Calculated properties

We ran PBE on SnZrPb2O6 (#25) (-0.75% uniaxial strain along [100]) and found that its theoretical smallest direct gap is 2.692 eV.
In the lab, unstrained MgGeO3 (Pbca) shows an optical gap of 5.68 eV (polycrystal, 295 K, diffuse reflectance). When MgGeO3 (#12) (-3% biaxial strain in the (001) plane) is calculated with HSE06@PBE, the theoretical smallest direct gap is 4.804 eV.
We ran HSE06@PBE on Pb3SeO6 (#63) (at 1.5 GPa) and found that its theoretical smallest direct gap is 3.088 eV.
When Ti3Cu2TeP6O24 (#146) (+3% biaxial strain in the (0001) plane, other dimensions held) is calculated with PBE0+D3(BJ), the theoretical smallest direct gap is 3.122 eV.
We ran HSE03 on HfZrO4 (Pc) and found that its theoretical smallest direct gap is 5.188 eV.
When a sheet of AgInI2 (+1.6% uniaxial strain along a shortest lattice vector, other dimensions held) is calculated with HSE06@PBE, the theoretical smallest direct gap is 2.908 eV.
When GeSi7C8 (#156) (+1% uniaxial strain along [0001]) is calculated with PBE0@PBE, the theoretical smallest direct gap is 5.027 eV.
When TlGaTe2 (I4/mcm) is calculated with PBE, the theoretical smallest direct gap is 0.540 eV.